Calculated properties

r²SCAN+D3(BJ) run on NbMo3S8 [Pmm2] finished: V/N = 18 A^3/atom
DFT (PBE) run on BiSbSeTe2, 2D sheet finished: ΔHf = -0.2 eV per atom
PET-MAD-S 1.6 (machine-learned potential) run on silicon dioxide (SiO2) [C2] finished: V/N = 17 A^3/atom; vs experiment: SiO2 (P3221): volume 12.55 Å³/atom (diffraction)
DFT (LDA) run on Ge2V2Te5 [P-3m1] finished: N(E) within ~0.2 eV of EF = 0.890 states/eV per atom, spin polarization ratio near the Fermi energy = 95.76 %, largest atomic spin magnetic moment = 2.000 μ_B
PET-OMat-S (machine-learned potential) run on TaNbCN [P3m1] finished: softest optical mode frequency at q = 0 (negative if unstable) = 156.5 cm⁻¹
DFT (PBEsol) run on theta-tantalum mononitride finished: bulk modulus = 365 GPa; vs experiment: bulk modulus 369 GPa (powder, synchrotron XRD in a diamond anvil cell to 41 GPa)
DFT (PBEsol) run on HfAu2 [I4/mmm] finished: N(E) within ~0.2 eV of EF = 0.479 states/eV per atom, mean Fermi speed = 3.036 10⁵ m/s
DFT (r2SCAN) run on TaNb3Mo2C3 [P3m1] finished: density ρ = 9.394 g/cc, average nearest-neighbor distance = 2.160 Å, a = 3.109 Å, c = 14.52 Å, avg. NN distance at the Ta site (3 neighbors) = 2.177 Å
DFT (r2SCAN) run on Na6ZnGe2 [C2/m], on the lattice of Na6ZnSn2 finished: average nearest-neighbor distance = 2.882 Å, average distance from the Ge site to the atoms in its nearest-neighbour shell = 2.422 Å
PET-OMat-S (machine-learned potential) run on HgCuSTe [R3m] (remark: without LO-TO splitting) finished: maximum zone-center phonon frequency (no LO-TO splitting) = 309 cm⁻¹
DFT (r2SCAN) run on Au6AsPO8 [P23], with the lattice vectors of Ag6AsPO8 (remark: doubtful) finished: N(E) within ~0.4 eV of EF = 0.231 states/eV per atom
PBEsol+D3(BJ) run on lithium magnesium germanate (Li2MgGeO4) [C2/m] finished: ΔHf = -2.3 eV per atom
DFT (PBEsol) run on InSbSTe2, 2D sheet (remark: doubtful) finished: IP = 5.3 eV
PBE+D3(BJ) run on ordered HfPtS0.5Se3.5 [P3m1], ε_biax = +0.75% in the (0001) plane finished: N(E) within ~0.4 eV of EF = 0.153 states/eV per atom, strain energy per atom = 1.190 meV/atom, average of the two in-plane principal stresses (tension taken as positive) = 1.179 GPa
DFT (PBE) run on Sb4SSe5, sheet finished: IP = 5.4 eV
PBE+U run on Rb2CoAs2O7 [P-42_1m] finished: a = 8.411 Å, c = 6.207 Å
DFT (LDA) run on BiTaS4 [P2/m] finished: V/N = 21 A^3/atom
DFT (PBEsol) run on cobalt(II) selenide (CoSe) [P6_3/mmc], ε_[0001] = -3.6%, uniaxial finished: N(E) within ~0.2 eV of EF = 0.899 states/eV per atom, strain energy per atom = 11.76 meV/atom, uniaxial normal stress (compression negative) = -7.827 GPa
DFT (LDA) run on WReS4 [P-6m2] finished: V/N = 17 A^3/atom
DFT (PBEsol) run on Ag2Ge2O3 [R-3m], P = 4.5 GPa finished: V/N = 14 A^3/atom
DFT (LDA) run on ordered AlAs0.5P0.5 [P3m1] finished: computed Eg (direct) = 1.803 eV
optB86b-vdW run on Fe2Ni [Cmme] finished: magnetic moment = 1.7 μ_B/atom
DFT (PBE) run on Li3La [P4/mmm] finished: softest optical mode frequency at q = 0 (negative if unstable) = -131.6 cm⁻¹
DFT (r2SCAN) run on HfSTe, 2D sheet finished: IP = 5.7 eV